Simulation summary

When unstrained SiC (6H) is measured, the band gap is 3.0 eV (indirect, approximate). When hexagonal SiC (P63mc) (under biaxial strain of +0.5% in the (0001) plane) is calculated with GFN1-xTB (tight binding), the calculated band gap is 2.27 eV.
When rhombohedral MoTi4V2N7 (R3m) (keeping the ZrTi4V2N7 lattice) is calculated with rVV10, the calculated band gap is 0.00 eV.
When antifluorite Li2S (Fm-3m) (+3.6% biaxial strain in the (110) plane) is calculated with r2SCAN, the calculated band gap is 3.75 eV.
We ran HSE06@PBE on BaH2 (Pnma) and found that its calculated band gap is 3.82 eV.
As measured, SnTe (Fm-3m) has a band gap of 0.3 eV (NaCl type). When rock-salt SnTe (Fm-3m) is calculated with HSE06, the calculated band gap is 0.35 eV.
When orthorhombic HfSi2O6 (C222) (under +1.2% shear between [100] and [001]) is calculated with HSE06@PBE, the calculated band gap is 6.70 eV.
When hexagonal Y3CdAlS7 (P63) is calculated with PBE0@PBE, the calculated band gap is 3.98 eV.
When monoclinic AgAlSeTe (Cc) ((001) biaxial strain, ε∥ = -3.6%, ε⊥ = 0) is calculated with HSE06@PBE, the calculated band gap is 2.18 eV.
In the lab, unstrained ZnGa2Te4 (defect chalcopyrite, I-4) shows a band gap of 1.35 eV (298 K, structure uncertain). When ZnGa2Te4 (I-4) (on the lattice of CdGa2Te4) is calculated with HSE06@PBE, the calculated band gap is 1.44 eV.
We ran PBEsol on pyrite-type ZnSe2 (Pa-3) ([110] axis strained uniaxially by -2%) and found that its calculated band gap is 0.58 eV.
When LiInTe2 (I-42d) is measured, the band gap is 1.5 eV (tetragonal, direct). We ran PBEsol on chalcopyrite LiInTe2 (I-42d) and found that its calculated band gap is 1.31 eV.
When alpha-NaCoO2 ([1-100] axis strained uniaxially by +2%) is calculated with HSE06, the calculated band gap is 3.94 eV.
We ran PBEsol on MoWO6 (P4/mmm) (+0.5% biaxial strain in the (001) plane) and found that its calculated band gap is 0.18 eV.
We ran WC on cubic K2SeBr6 (Fm-3m) and found that its calculated band gap is 1.48 eV.
As measured, unstrained CuGaTe2 (chalcopyrite, I-42d) has a band gap of 1.23 eV. We ran PBE0 on chalcopyrite CuGaTe2 (under biaxial strain of -1.6% in the (001) plane) and found that its calculated band gap is 1.75 eV.
We ran PBEsol on rhombohedral Ce2SnPbO6 (R3) ((0001) biaxial strain, ε∥ = +3%, ε⊥ = 0) and found that its calculated band gap is 1.38 eV.
When tetragonal Cs2LiBiI6 (P4/mmm) is calculated with LDA (remark: doubtful: the gap is so narrow that the bands may be crossed or inverted), the calculated band gap is 0.09 eV.
Experiment gives WMoS4 (alloy, P63/mmc) at ambient pressure a band gap of 1.4 eV (photoluminescence at ambient conditions). When WMoS4 (P-6m2) (at 4 GPa) is calculated with GW (G0W0@PBE), the calculated band gap is 1.15 eV.
When a sheet of SnZnSSe is calculated with PBE (remark: doubtful: it relaxed to a cell whose proportions differ from the given one's by over 8%), the calculated band gap is 0.78 eV.
We ran HSE06@PBE on trigonal InGa2P3 (P3m1) and found that its calculated band gap is 1.43 eV.
We ran PBE on monoclinic Mn2FeO3 (P2/m) ((001) biaxial strain, ε∥ = -2.25%, ε⊥ = 0) and found that its calculated band gap is 0.00 eV.
When monoclinic Pt4SiHf3 (Pm) is calculated with TPSS, the calculated band gap is 0.00 eV.
We ran HSE06 on trigonal ordered GeS1.75Se0.25 (P3m1) (under biaxial strain of +1% in the (0001) plane) (remark: doubtful: the step to a band edge, which was taken from another method's bands, may not hold here) and found that its calculated band gap is 0.61 eV.
When rhombohedral Na2BiNbO6 (R3) is calculated with HSE06@PBE, the calculated band gap is 2.73 eV.